Computed values

r²SCAN gives Pt2MnSi (Pnma) a largest atomic moment of 4.13 μB, a magnetisation of 0.82 T, a size of the spin polarisation at Fermi level of 17 % and a lead of parallel spins over the best other order of 14 meV per magnetic atom.

r²SCAN gives Fe2Co5Ni5 (P4/mmm) a largest atomic moment of 3.08 μB, a magnetisation of 1.66 T, a size of the spin polarisation at Fermi level of 58 % and a lead of parallel spins over the best other order of 38 meV per magnetic atom.

r²SCAN gives Sr7CoTi6Ir2O24 (Cm) (remark: the magnetic order is undecided) a largest atomic moment of 2.40 μB, a magnetisation of 0.02 T, a size of the spin polarisation at Fermi level of 97 % and a lead of parallel spins over the best other order of -11 meV per magnetic atom.

r²SCAN gives RuTa11N12 (R32) (remark: the magnetic order is undecided) a largest atomic moment of 1.41 μB, a magnetisation of 0.00 T and a size of the spin polarisation at Fermi level of 0.00 %.

r2SCAN+U+rVV10 gives CoMo3Sb4O4F36 (P1) (remark: the magnetic order is undecided) a largest atomic moment of 1.13 μB, a magnetisation of 0.05 T and a lead of parallel spins over the best other order of 0.0 meV per magnetic atom.

r²SCAN predicts that CrCoAs (P-62m) has a largest atomic moment of 3.13 μB, a magnetisation of 1.25 T, a size of the spin polarisation at Fermi level of 44 % and a lead of parallel spins over the best other order of 33 meV per magnetic atom.

r²SCAN gives Sc3MoN4 (P2/c) a largest atomic moment of 0.93 μB, a magnetisation of 0.00 T and a lead of parallel spins over the best other order of -109 meV per magnetic atom.

r2SCAN+U gives Cs3RbCu4(SO4)8 (P-1) a largest atomic moment of 1.02 μB, a magnetisation of 0.00 T and a lead of parallel spins over the best other order of -15 meV per magnetic atom.

r2SCAN+U gives LaFeTeO6 (P312) a largest atomic moment of 4.02 μB, a magnetisation of 0.00 T and a lead of parallel spins over the best other order of -2 meV per magnetic atom.

r2SCAN0 gives Be31FeO32 (Fmm2) (remark: the magnetic order is undecided) a largest atomic moment of 3.22 μB and a magnetisation of 0.10 T.

r²SCAN predicts that MnSc2O4 (Fd-3m) has a largest atomic moment of 4.06 μB, a magnetisation of 0.00 T and a lead of parallel spins over the best other order of -9 meV per magnetic atom.

r2SCAN+rVV10 predicts that GdMgNi3B (P6/mmm) has a largest atomic moment of 7.15 μB, a magnetisation of 1.03 T, a size of the spin polarisation at Fermi level of 25 % and a lead of parallel spins over the best other order of 18 meV per magnetic atom.

r²SCAN gives FeIrO4 (I41md) a largest atomic moment of 3.63 μB, a magnetisation of 0.00 T and a lead of parallel spins over the best other order of -11 meV per magnetic atom.

r2SCAN+U gives Ni2InSbO6 (R3) a largest atomic moment of 1.69 μB, a magnetisation of 0.00 T and a lead of parallel spins over the best other order of -21 meV per magnetic atom. In experiments on it, the ordered moment is 1.89 μB (trigonal corundum-related Ni3TeO6 type, for Ni, 1.7 K, neutron powder diffraction).

r²SCAN predicts that Bi16Ti15MoO56 (P-1) (remark: the magnetic order is undecided) has a largest atomic moment of 1.02 μB and a magnetisation of 0.02 T.

r²SCAN gives CaScAs (I4/mmm) (remark: the magnetic order is undecided) a largest atomic moment of 0.45 μB, a magnetisation of 0.12 T, a size of the spin polarisation at Fermi level of 48 % and a lead of parallel spins over the best other order of 0.0 meV per magnetic atom.